Computed values

| formula | symmetry | experimental value | functional | remark | result |
|---|---|---|---|---|---|
| KCu4MgV3O13 | #11 | volume = 12.12 Å³/atom (diffraction) | r2SCAN | - | average volume per atom 12 Å³ per atom |
| CaO4H4(O2) | #12 | - | r2SCAN | - | formation energy -0.9 eV atom⁻¹ |
| Mg3CdZnTe5 | R3m | - | r2SCAN | - | computed E_g 1.8 eV |
| Li3ZnH5 | I4/mcm | - | r2SCAN | - | net magnetic moment μ 0.0 μB per atom |
| Li2SrAs2 | #11 | - | r2SCAN+rVV10 | - | formation energy -1.0 eV atom⁻¹ |
| ZnCoGe2O6 | #15 | - | PBEsol+DMFT at 600 K, paramagnetic | - | highest DMFT-calculated instantaneous local moment along the quantization axis 2.90 μB; largest long-time local moment (z component, paramagnetic DMFT) 2.9 μB; computed energy gap of the paramagnetic state from dynamical mean-field theory 2.1 eV |
| PdP2O6 | #98 | - | PBE | - | computed E_g 1.4 eV |
| ZrFe4Si2 | #65 | - | r2SCAN | - | net magnetic moment μ 1.5 μB per atom |
| Cs2CdGeBr6 | #99 | - | r2SCAN | - | theoretical density 4.46 g cm⁻³; formation energy with respect to competing phases 20 meV per atom; crystal binding energy relative to isolated atoms 2.78 eV atom⁻¹ |
| MnB2O4 | #7 | - | r2SCAN+U | - | formation energy -2.5 eV atom⁻¹ |
| BI3 | P63/mmc | BI3 (P63/m): formation enthalpy = -37 kJ/mol | HSE06+D3 | - | formation energy 0.1 eV atom⁻¹ |
| Cr2VWO8 | C2/m | - | r2SCAN+U | - | formation energy -2.3 eV atom⁻¹ |
| LaPdP | #187 | - | r2SCAN | - | average volume per atom 21 Å³ per atom |
| K2VAsO5 | #11 | - | r2SCAN | - | theoretical density 3.13 g cm⁻³; crystal binding energy relative to isolated atoms 4.75 eV atom⁻¹ |
| Cs2SnAs2 | #72 | - | HSE06 | - | formation energy -0.5 eV atom⁻¹ |
| NiPd3Zn | #107 | - | r2SCAN | the magnetic order is undecided | net magnetic moment μ 0.3 μB per atom |